We ran DFT (PBE) on Ba2ZrSnO6 (P4/mmm) (at 10 GPa) and found that its cell volume per atom is 14 Å^3/atom. When Ca2InCoO5 (Cc) is calculated with PBE+U, the cell volume per atom is 13 Å^3/atom. When rhombohedral ordered Ta0.6Nb0.4C (#166) is calculated with DFT (PBE), the cell volume per atom is 11 Å^3/atom. When Sn2GeSeTe2 (P-3m1) is calculated with PET-OMAD-S (machine-learned potential), the cell volume per atom is 28 Å^3/atom. We ran DFT (PBE) on rhombohedral CdZnGe2O6 (#146) and found that its cell volume per atom is 11 Å^3/atom. When WMo (I41/amd) is calculated with PET-OMat-S (machine-learned potential), the cell volume per atom is 16 Å^3/atom. We ran r2SCAN+rVV10 on trigonal Mo2S2SeTe (#156) and found that its cell volume per atom is 20 Å^3/atom. When monoclinic TiMnSi2 (#4) is calculated with DFT (PBEsol), the cell volume per atom is 13 Å^3/atom. When cubic Li2Se (#225) is calculated with DFT-LDA, the cell volume per atom is 17 Å^3/atom. In the lab, Li2Se (Fm-3m) shows a volume of 18.05 Å³/atom (diffraction). We ran r2SCAN meta-GGA on tetragonal SrCaZr2O6 (#123) and found that its cell volume per atom is 14 Å^3/atom. We ran SevenNet-l3i5 (machine-learned potential) on cubic LaAlO3 (#221) (uniaxial strain ∥ [111]: -3%) and found that its cell volume per atom is 11 Å^3/atom. In experiments on unstrained LaAlO3 (Pm-3m), the volume is 11.11 Å³/atom (diffraction). We ran rev-vdW-DF2 on Sn2SH2 (C2/m) and found that its cell volume per atom is 19 Å^3/atom.